Simulation summary

Calculations on CsPdH (Cmcm, orthorhombic) with r²SCAN yield a net magnetic moment of 0.00 μB per atom.
With r²SCAN+rVV10, we obtain for Ba<sub>2</sub>SbF<sub>2</sub> (I4/mmm, tetragonal) a width of the clear window above the lowest plasmon of 1.52 eV, a width of the hyperbolic range of photon energy of 1.77 eV, a chroma C* of 52, a lightness L* of 50, a redness a* of 47 and a yellowness b* of 23.
Calculations on monoclinic germanium phosphide with r²SCAN+rVV10 with independent particles and G0W0's gap, at long wavelengths yield a long-wave birefringence by independent particles of 0.042 and a long-wave refractive index by independent particles of 3.35.
With r²SCAN+rVV10, we obtain for rubidium hexafluorosilicate (Rb<sub>2</sub>SiF<sub>6</sub>) (Fm-3m, cubic) (remark: without LO-TO splitting) a highest zone-center phonon frequency of 727 cm⁻¹. As measured, it has a highest zone-centre phonon of 732 cm⁻¹ (powder, infrared absorption in Nujol mull).
Calculations on BaPt<sub>2</sub>Bi<sub>2</sub> (P2<sub>1</sub>/m, monoclinic) with r²SCAN+rVV10 yield a formation energy of -0.69 eV per atom.
Calculations on Pb2OIF (Cmme) with r²SCAN, averaged at 300 K yield a mean hole mass of 1.517 mₑ.
With PBE, we obtain for Y<sub>2</sub>AgI<sub>2</sub> (P-3m1, trigonal) (wavelength: 1550, thickness: 10) a yellowness b* of 14, a chroma C* of 14, a share of sunlight that a flat surface absorbs of 69 %, a transmittance of daylight through a film 10 nm thick of 62 %, a width of the hyperbolic range of photon energy of 0.15 eV and a contrast of the reflectance between polarisations at 1550 nm of 30 points.
Calculations on Pb<sub>3</sub>SnTe<sub>4</sub> (R-3m, rhombohedral) with HSE06 yield a theoretical least direct gap of 0.89 eV.